* cubic PbZrO3 (space group Pm-3m): r2SCANh (remark: without LO-TO splitting) top optical phonon 554 cm⁻¹
* lithium borocarbide (space group P6₃/mmc), temperature: 300: r2SCAN+rVV10 lattice thermal conductivity along c at 300 K by the Boltzmann equation in r2SCAN 27.84 W/(m K)
* orthorhombic hafnium molybdate: r2SCAN+rVV10 volume 17.7 Å³ per atom
* AlGa₃N₄ (space group I4̄2m): HSE06 theoretical least direct gap 3.63 eV, theoretical band gap with spin-orbit coupling 3.62 eV, density 5.45 g/cm³, energy above competing phases 14 meV/atom [observed: AlGa3N4 (alloy, P63mc): band gap = 3.95 eV (film, 106 nm, 300 K, spectroscopic ellipsometry)]
* Ga₂CdSiP₄ (space group I4̄): r2SCAN electronic permittivity by r2SCAN 9.69
* SnY₂Ca (space group P4/mmm): PBEsol net moment 0.00 μB per atom
* KSbTe2 (space group R3m), temperature: 300: Boltzmann equation in PET-MAD, on a structure that the potential relaxed and DFT didn't mean width of the phonons, as a share of their frequency, at 300 K by the Boltzmann equation in a learned potential 14.31 %
* KSnSb (space group P63mc): HSE06 net moment 0.00 μB per atom
* ReWNb₂ (space group Fm3̄m): r2SCAN energy of formation -0.21 eV per atom
* PaGeSb (space group P4/nmm): PBEsol density 9.86 g/cm³, states at Fermi level 0.65 per eV per atom
* HgGe₅Si₂As₂ (space group I4̄m2): Meep, on r2SCAN wire-grid extinction ratio at 365 nm 45.5 dB, wire-grid transmittance at 365 nm 57 %
* Ge₃SiO₈ (space group C2/m), temperature: 300: r2SCAN lattice thermal conductivity along c at 300 K by the Boltzmann equation in r2SCAN 30.86 W/(m K)
* nickel(II) dichromate (space group P6₃/m): r2SCAN+U bulk modulus 28 GPa
* Ta₆BaO₁₆ (space group Amm2): r2SCANh theoretical band gap 3.58 eV
* Au₂CaSi₂ (space group I4/mmm): r2SCAN+rVV10 shear modulus 43 GPa, Young's modulus 113 GPa
* CaMgZn4N4 (space group P-3m1), (01-12) surface: r2SCAN surface energy 1.00 J/m²